1. LiBi2 [Cmcm], (010) slab, 7.6 Å film: GGA-PBEsol E_vac − E_F 4.10 eV
2. AuCuSn2, film with its surfaces parallel to the (10-10) planes, about 7 Å thick, with Ge for the outermost Sn: r2SCAN meta-GGA E_vac − E_F 4.50 eV
3. 3R-tantalum disulfide, 2D sheet, 1 layer: GGA-PBE E_vac − E_F 5.97 eV [experiment: TaS2 (P63/mmc): work function 5.6 eV]
4. PtNiAl2 [Pmmm], (110) slab, 10.6 Å film: GGA-PBE E_vac − E_F 4.78 eV
5. CaGa3Si [I4mm], (100) slab, 4.5 Å film: PBE+D3 E_vac − E_F 4.19 eV
6. SrAlGe [P-6m2], (11-20) slab, 6.4 Å film: GGA-PBEsol (remark: doubtful) E_vac − E_F 3.63 eV
7. SnBiSbTe4, neutral tin-site vacancy in a sheet, 28-atom cell: GGA-PBEsol (remark: doubtful) E_vac − E_F 5.21 eV
8. CoNiCuSn [P21/m], (010) slab, 4.3 Å film: GGA-PBE E_vac − E_F 4.45 eV